formula  symmetry  case  functional  remark  result  expt.
RbCs2I3  No. 164  -  DFT (PBEsol)  -  electron band mass 0.28 mₑ  -
InAuSb  No. 129  -  DFT (PBEsol)  -  lowest q = 0 optical phonon frequency ν_opt (minus sign if imaginary) 49.28 cm-1  -
wurtzite gallium nitride  No. 186  -1% [0001] uniaxial strain  PBE+rVV10L  -  energy relative to the unstrained structure 1.238 meV atom⁻¹; uniaxial stress σ (positive in tension) -3.281 GPa  -
Al2CuCo  No. 225  -  EAM (force field)  -  lowest q = 0 optical phonon frequency ν_opt (minus sign if imaginary) 161.2 cm-1  -
B1 lanthanum monotelluride  -  -4.5% equibiaxial strain in (111)  DFT (r2SCAN)  -  V/N 33.3 Å^3/atom  unstrained LaTe (Fm-3m): volume 33.11 Å³/atom (diffraction)
TiSc3N4  No. 221  -  PET-OMAD-S (machine-learned potential)  -  polycrystalline shear wave velocity 6.295 km/s; ΘD (elastic) 941.3 K  -
Al3InAs4  No. 215  -  DFT (PBEsol)  -  Hill-averaged Poisson ratio 0.278; theoretical Vickers hardness (Hv, empirical model) 5.361 GPa; polycrystalline longitudinal sound velocity 5.199 km/s; polycrystalline shear wave velocity 2.885 km/s; ΘD (elastic) 331.2 K  -
Al3Ru2  No. 139  constrained to the W2Al3 lattice  DFT (PBEsol)  -  ab-plane electron-phonon resistivity at 300 K 10.35 μΩ cm; phonon-induced electrical resistivity in the c direction at 300 K 58.09 μΩ cm; electron-phonon coupling constant λ 0.221; conduction-electron mean free path at 300 K 14.65 nm  -
RuLu  No. 221  -  DFT (PBEsol)  -  electronic DOS in a window of about ±0.2 eV centered on the Fermi energy 1.077 states/eV per atom; average Fermi velocity 4.767 10⁵ m/s; arithmetic mean of the Voigt and Reuss shear moduli 59.31 GPa; Hill-averaged Young's modulus 156.0 GPa; elastic modulus C11 237.0 GPa; elastic modulus C12 92.33 GPa  -
Li3CsF4  No. 221  -  DFT (PBEsol)  -  ρ 2.877 g/cm³; mean distance to the closest neighbouring atom 2.550 Å; unit-cell parameter a 5.099 Å; average distance from Li to its 6 nearest neighbors 2.550 Å; average distance from Cs to its 6 nearest neighbors 2.550 Å  -
MoSi2-type PdTi2  -  -1.5% equibiaxial strain in (001)  MEAM (force field)  doubtful: it relaxed to a cell whose proportions differ from the given one's by over 8%  energy relative to the unstrained structure 2.672 meV atom⁻¹; average in-plane normal stress (+ tensile, − compressive) -1.721 GPa  -
LiIS3  No. 173  -  DFT (PBEsol)  doubtful  hole conductivity effective mass (directional harmonic mean) 3.760 mₑ  -
AlCo2Nb  No. 123  -  DFT (LDA)  -  V/N 12.1 Å^3/atom  -
cubic lead fluoride  -  -  DFT (PBEsol)  without LO-TO splitting  highest-frequency Γ mode without LO–TO splitting 249 cm-1  highest zone-centre phonon 257 cm⁻¹ (300 K, Raman scattering)
rock salt yttrium antimonide  -  -  DFT (r2SCAN)  doubtful  ρ(300 K) 24.4 μΩ cm  -
brucite (MgH2O2)  -  sheared by +2.4% between the [11-20] and [1-100] axes  PBE0@PBE  -  calculated Eg 7.24 eV  -